DFT results

crystal & symmetry & method & remark & C$_{33}$ [GPa] & C$_{44}$ [GPa] & C$_{66}$ [GPa] & experiment \\
\hline
antifluorite magnesium stannide & Fm$\bar{3}$m, No. 225 & optB88-vdW & - & 75.0 & 33.2 & 33.2 & C44 = 36.6 GPa (sound velocities) \\
rocksalt nickel(II) oxide & - & GGA-PBE & - & 337 & 57.9 & 57.9 & C44 = 105 GPa \\
rocksalt potassium fluoride & - & revTPSS & - & 58.9 & 13.5 & 13.5 & C44 = 12.5 GPa (rocksalt) \\
CsCl-type TmCd & Pm-3m & rVV10 & - & 79.2 & 44.4 & 44.4 & - \\
potassium niobium oxide & Pm$\bar{3}$m, No. 221 & AM05 & - & 408 & 94.5 & 94.5 & C44 = 90 GPa (cubic perovskite) \\
Ti$_2$CS MAX phase & - & vdW-DF3-opt2 & - & 369 & 172 & 122 & - \\
half-Heusler ZrCoSb & F$\bar{4}$3m, No. 216 & BEEF-vdW & - & 259 & 66.1 & 66.1 & - \\
Ba$_4$Ru$_3$O$_{10}$ & Cmce, No. 64 & HSE06+D3 & - & 182 & 57.1 & 49.0 & - \\
niningerite (magnesium sulphide) & - & r2SCAN+D4 & - & 158 & 61.1 & 61.1 & - \\
barium magnesium fluoride & Cmc2$_1$, No. 36 & r2SCAN0 & - & 105 & 26.6 & 34.2 & - \\
ammonium chloride & P$\bar{4}$3m, No. 215 & rVV10 & - & 49.4 & 14.8 & 14.8 & - \\
rock-salt BaSe & Fm-3m & SCAN & - & 89.7 & 16.8 & 16.8 & - \\
Ta$_4$AlC$_3$ & P6$_3$/mmc, No. 194 & GGA-PBEsol & - & 436 & 152 & 170 & - \\
tongbaite (chrome carbide) & - & HSEsol & - & 430 & 210 & 226 & - \\
Al & Fm-3m & rVV10 & - & 114 & 37.0 & 37.0 & C44 = 28 GPa (fcc, single crystal, 298 K) \\
zincblende zinc sulphide & F$\bar{4}$3m, No. 216 & r2SCANh & - & 108 & 50.4 & 50.4 & C44 = 44.83 GPa (cubic, single crystal, 300 K, ultrasonic) \\
Ti2AlC MAX phase & P63/mmc & MS2 & - & 296 & 122 & 132 & - \\
monoclinic Cu2GeS3 & Cc & r2SCAN0 & - & 144 & 32.3 & 40.5 & - \\
KPb2Cl5 & P21/c & GGA-PBEsol & it relaxed far from the starting structure & 37.8 & 12.3 & 14.6 & - \\
chalcopyrite CuGaS2 & I-42d & SCAN & - & 122 & 55.5 & 56.8 & - \\
B2 ruthenium aluminide & - & optB88-vdW & - & 317 & 116 & 116 & - \\
cubic diamond (carbon) & - & AM05 & - & 1075 & 579 & 579 & C44 = 576 GPa (diamond, 300 K) \\
hcp Sc & P63/mmc & BLYP & - & 96.6 & 28.7 & 30.3 & C33 = 107 GPa (295 K, measured values compiled by Hearmon), C44 = 27.7 GPa (single crystal), C66 = 26.8 GPa (hcp, single crystal, 298 K) \\
scheelite-type PWO & I4$_1$/a, No. 88 & r2SCAN+rVV10 & - & 104 & 27.1 & 44.9 & - \\